First-principles data

r²SCAN predicts that hexagonal KI (No. 194) (remark: without LO-TO splitting) has an ω_max(Γ) of 112 cm-1. In the lab, KI (Fm-3m) shows a highest zone-centre phonon of 101 cm⁻¹ (film, far-infrared transmission). r²SCAN gives tetragonal LiF (No. 123) (remark: without LO-TO splitting) an ω_max(Γ) of 636 cm-1. As measured, LiF (Fm-3m) has a highest zone-centre phonon of 305.2 cm⁻¹. r2SCAN+rVV10 predicts that monoclinic Hg3(SeO4)(TeO3)2 (No. 4) (remark: without LO-TO splitting) has an ω_max(Γ) of 848 cm-1. r2SCAN+rVV10 gives tetragonal ZrNI (No. 119) (remark: without LO-TO splitting) an ω_max(Γ) of 645 cm-1. r2SCAN+rVV10 gives tetragonal LaOBr (No. 129) (remark: without LO-TO splitting) an ω_max(Γ) of 452 cm-1. r²SCAN predicts that rhombohedral TlScS2 (No. 166) (remark: without LO-TO splitting) has an ω_max(Γ) of 310 cm-1. HSE gives ZnAsP (P21) (remark: without LO-TO splitting) an ω_max(Γ) of 400 cm-1. r²SCAN predicts that monoclinic Na2Sm3O(BO3)3 (No. 8) (remark: without LO-TO splitting) has an ω_max(Γ) of 1396 cm-1. r²SCAN predicts that monoclinic KAg3Se2 (No. 12) (remark: without LO-TO splitting) has an ω_max(Γ) of 170 cm-1. r²SCAN predicts that orthorhombic VSbO5 (No. 63) (remark: without LO-TO splitting) has an ω_max(Γ) of 1039 cm-1. r²SCAN predicts that tetragonal Cs3PO4 (No. 121) (remark: without LO-TO splitting) has an ω_max(Γ) of 972 cm-1. r2SCAN+rVV10 gives β-Mg2P2O7 (No. 12) (remark: without LO-TO splitting) an ω_max(Γ) of 1147 cm-1. r²SCAN predicts that tetragonal SmAsO4 (No. 88) (remark: without LO-TO splitting) has an ω_max(Γ) of 833 cm-1. As measured, SmAsO4 (I41/amd) has a highest zone-centre phonon of 879 cm⁻¹ (polarised Raman). r²SCAN predicts that orthorhombic TlHCO2 (No. 52) (remark: without LO-TO splitting) has an ω_max(Γ) of 2930 cm-1. r²SCAN predicts that 3R-AgScO2 (remark: without LO-TO splitting) has an ω_max(Γ) of 638 cm-1. r²SCAN predicts that orthorhombic SrMgGe (No. 62) (remark: without LO-TO splitting) has an ω_max(Γ) of 252 cm-1.